{"formula": "C18H10Cl2Sb2O4", "sg": "P21/c", "xc": "r2SCAN+D3(BJ)", "lowest optical-branch frequency at the BZ center (negative for an imaginary mode) [cm⁻¹]": 19.13}
{"formula": "CdZr3Se", "sg": "Cmcm", "xc": "HSE06 hybrid DFT", "enthalpy of formation [eV/atom]": -0.56}
{"formula": "tetragonal FePt6Au", "sg": "P4/mmm", "xc": "DFT (PBEsol)", "net magnetization [μB per atom]": 0.54}
{"formula": "RuPt", "sg": "Pmma", "xc": "DFT-LDA", "density of states within about 0.4 eV of the Fermi energy [states/eV per atom]": 1.462}
{"formula": "orthorhombic Ba3SrPb2O8", "sg": "Amm2", "xc": "HSE06 hybrid DFT", "crystal density [g cm⁻³]": 7.177, "nearest-neighbor distance averaged over all atoms [Å]": 2.244, "unit cell dimension a [Å]": 6.079, "cell parameter along the b axis [Å]": 6.078, "c lattice constant [Å]": 13.05, "mean Pb-site bond distance (CN = 6) [Å]": 2.146}
{"formula": "orthorhombic C5H12Cl2N2Pd", "sg": "P212121", "xc": "r2SCAN+rVV10", "calculated electronic band gap [eV]": 2.45}
{"formula": "tetragonal SrPdPb3", "sg": "I4mm", "case": "same cell size and shape as SrPdSn3", "xc": "PET-OMat-S (machine-learned potential)", "elastic stiffness c44 [GPa]": 2.66, "ν_VRH": 0.460, "aggregate compressional wave velocity VP [km s⁻¹]": 2.870, "vt (polycrystal) [km s⁻¹]": 0.778, "Debye temperature ΘD from the average sound velocity [K]": 88.03}
{"formula": "trigonal AuNiCo6In4", "sg": "P3m1", "case": "same cell size and shape as AuAgCo6In4", "xc": "r2SCAN meta-GGA", "net magnetization [μB per atom]": 0.86}
{"formula": "Ti2WS2Se4", "sg": "P3m1", "xc": "SOGGA11", "remark": "doubtful: it includes the strain energy of another functional's geometry", "enthalpy of formation [eV/atom]": -0.87}
{"formula": "hexagonal Co3Ni", "sg": "P63/mmc", "xc": "DFT (PBEsol)", "density of states within about 0.2 eV of the Fermi energy [states/eV per atom]": 0.677, "spin polarization near the Fermi level [%]": -53.36, "max. atomic spin moment ms [μB]": 1.615}
{"formula": "cubic EuPd5", "sg": "F-43m", "xc": "mBEEF", "density of states within about 0.2 eV of the Fermi energy [states/eV per atom]": 1.513, "spin polarization near the Fermi level [%]": 54.93, "max. atomic spin moment ms [μB]": 6.541}
{"formula": "BaVMnP2", "sg": "I-4m2", "case": "-2.25% biaxial strain in the (001) plane", "xc": "SevenNet-l3i5 (machine-learned potential)", "mean atomic volume [A^3/atom]": 18.8}
{"formula": "orthorhombic TaCoSi", "sg": "Cmcm", "xc": "DFT (PBEsol)", "mean atomic volume [A^3/atom]": 13.0}
{"formula": "tetragonal MgHf4N5", "sg": "I4/m", "case": "-0.75% axial strain in the [001] direction", "xc": "DFT (PBEsol)", "density of states within about 0.2 eV of the Fermi energy [states/eV per atom]": 0.205, "ΔE vs. the undeformed cell [meV atom⁻¹]": 1.109, "σ (uniaxial, tension positive) [GPa]": -4.449}
{"formula": "monoclinic C6H3Cl3", "sg": "C2/c", "case": "(001) biaxial strain, ε = -0.8%", "xc": "r2SCAN+rVV10", "harmonic mean of the directional hole effective masses [mₑ]": 1.812, "ΔE vs. the undeformed cell [meV atom⁻¹]": 0.190, "average in-plane stress (σxx + σyy)/2 (tensile > 0) [GPa]": -0.267}
{"formula": "Se", "sg": "R-3m", "case": "at 4 GPa", "xc": "PET-OMat-S+D3(BJ) (machine-learned potential)", "mean atomic volume [A^3/atom]": 21.6, "measured": "Se (P21/c) at ambient pressure: volume 30.28 Å³/atom (diffraction)"}
{"formula": "triclinic C6H6BIO2", "sg": "P-1", "xc": "RS-DDH", "calculated smallest direct gap [eV]": 5.818}
{"formula": "LaYSbBi", "sg": "R3m", "xc": "HISS+SOC", "density of states within about 0.2 eV of the Fermi energy [states/eV per atom]": 0.105}
{"formula": "tetragonal RbKP6", "sg": "P4/mcc", "xc": "HSE06 hybrid DFT", "calculated electronic band gap [eV]": 1.71}
{"formula": "monoclinic Hf3SSe3Te2", "sg": "Cm", "case": "+1.6% biaxial strain parallel to (100), zero out-of-plane strain", "xc": "r2SCAN+D3(BJ)", "nearest-neighbor distance averaged over all atoms [Å]": 2.669, "minimum first-shell distance around S [Å]": 2.524, "maximum first-shell bond length around sulfur [Å]": 2.543}
{"formula": "CoAu2Ni2", "sg": "I4mm", "case": "on the lattice of CoPd2Ni2", "xc": "r2SCAN meta-GGA", "density of states within about 0.2 eV of the Fermi energy [states/eV per atom]": 0.781, "spin polarization near the Fermi level [%]": -55.58, "max. atomic spin moment ms [μB]": 1.949}
{"formula": "tetragonal CuAuLi8", "sg": "I41/a", "case": "(001) biaxial strain, ε = -0.5%", "xc": "DFT (PBEsol)", "mean atomic volume [A^3/atom]": 15.8}
{"formula": "tetragonal Fe2InSi", "sg": "P4/mmm", "case": "↑↓↑↓ spin stacking of (100) planes", "xc": "TM", "density of states within about 0.4 eV of the Fermi energy [states/eV per atom]": 0.880, "max. atomic spin moment ms [μB]": 1.100, "ΔE relative to the FM-initialized calculation [meV per Fe atom]": 2.04}
{"formula": "MgCdS2", "sg": "P-3m1", "xc": "MACE-MPA-0 (machine-learned potential)", "mean atomic volume [A^3/atom]": 19.5}